Cs2PdCl6 (Fm-3m): calculated and measured properties

Highest zone-center phonon (calculated without LO-TO splitting): lab: 338 cm⁻¹ (powder, far-infrared ATR peak) | calculated: DFT-PBEsol 338 cm⁻¹; PET-MAD-S 1.6+D3(BJ) (machine-learned potential) 334.9 cm⁻¹; PET-OMAD-S (machine-learned potential) 334.8 cm⁻¹; DFT-r2SCAN 329.2 cm⁻¹
Lattice constant a: lab: 10.16 Å (K2PtCl6 type) | calculated: DFT-PBEsol 10.16 Å; DFT-r2SCAN 10.3 Å